Calculated properties

Task: estimate the HSE result for the (110) facet of K₃CrH₆ (Fm-3m) (5.9-Å-thick slab).
Answer: calculated bandgap energy 3.6 eV

Task: estimate the r²SCAN result for a P substitutional on S (P_{S}) (site 3 of 3) in Ag₃TeS₃ (P2₁/m) (1 of 12 replaced).
Answer: unit-cell parameter a 8.034 angstrom, unit-cell edge length b 4.768 angstrom, c-axis lattice parameter 8.570 angstrom, mean distance between the dopant and its 4 nearest neighbours 2.471 angstrom and relative change in volume per atom -0.280 %

Q: What does r²SCAN give for Ru substituting for Zn (site 2 of 2) in 4H-ZnS (P63mc) (1 in 16)?
A: The substitution energy E_sub is 3.4 eV.

Task: estimate the r²SCAN+SOC result for a neutral Bi-on-Te antisite (next to 1 Bi and 5 In) in In3BiTe4 (I4/mmm) (32-atom cell).
Answer: density of states within about 0.4 eV of the Fermi energy 0.430 states/eV per atom

Q: What does PET-MAD-S 1.6 (machine-learned potential) give for Sr₃Zn₃Ga (P-1)?
A: The bulk modulus B is 31 GPa.

Task: estimate the MS2 result for TaFeCoGa (F-43m).
Answer: magnetization M 0.2 μB/atom

Task: estimate the HSE result for RbZn₂BO₃Br₂ (R32).
Answer: calculated maximum bandgap in the neighbourhood of the Fermi energy 5.309 eV and calculated HOMO-LUMO energy gap ΔE_HL 5.309 eV
Experimentally, it has an optical gap of 5.79 eV (UV absorption edge).

Task: estimate the r²SCAN result for a neutral Li vacancy (V_{Li}) in NaLiMnS₂ (P1) (30-atom supercell) (remark: doubtful).
Answer: total spin magnetic moment of the cell 0.415 μB and largest atomic spin magnetic moment 4.266 μB